Computed values

Crystal  Space group  experiment  Functional  Average volume per atom [Å^3/atom]
Pb4SeCl6  Cm  -  r2SCAN+rVV10  26.7
orthorhombic SnInCa4N2  Amm2  -  DFT-r2SCAN  21.7
rhombohedral Tc2PbO6  R-3m  -  DFT-r2SCAN  12.7
monoclinic Pu2NpY3N6  C2/m  -  DFT-r2SCAN  14.9
orthorhombic HfGeS3  Pnma  -  r2SCAN+rVV10  23.0
YFe2B2  I4/mmm  -  DFT-r2SCAN  11.9
cubic Pu3NaCs4O12  Im-3m  -  DFT-r2SCAN  17.2
ErNaCs2F6 double perovskite  -  -  DFT-r2SCAN  18.1
MoMnCo4  F-43m  -  DFT-r2SCAN  12.1
tetragonal Rh9CrV2  P4/mmm  -  DFT-r2SCAN  13.5
C2H12N6O6S2Zn  Fdd2  volume 10.60 Å³/atom (293 K, diffraction)  r2SCAN+rVV10  10.4
cubic Mg2LaSr  Fm-3m  -  DFT-r2SCAN  34.0
orthorhombic Pt2Rh3Co2  Cmmm  -  DFT-r2SCAN  13.8
hexagonal AuTi5Sb3  P6_3/mcm  -  DFT-r2SCAN  18.3
tetragonal RhNiBiO6  P4_2nm  -  r2SCAN+U  11.5
tetragonal Ni2Ba2RbF11  I4/mmm  -  r2SCAN+U  16.1
rhombohedral OsAgF6  R-3  -  DFT-r2SCAN  15.2
monoclinic Bi3InLa  P2_1/m  -  r2SCAN+rVV10  32.3
tetragonal TcBa2O4  I4/mmm  -  DFT-r2SCAN  15.5
monoclinic Cu2NaK2Br6  C2/m  -  r2SCAN+U+rVV10  30.1
tetragonal PtNb4Ta5  P4/mmm  -  DFT-r2SCAN  17.7
MgAgAs  F-43m  volume 20.25 Å³/atom (diffraction)  DFT-r2SCAN  20.7
cubic NpZnBa2O6  Fm-3m  -  DFT-r2SCAN  14.6
rhombohedral TaAuF6  R-3  -  DFT-r2SCAN  16.3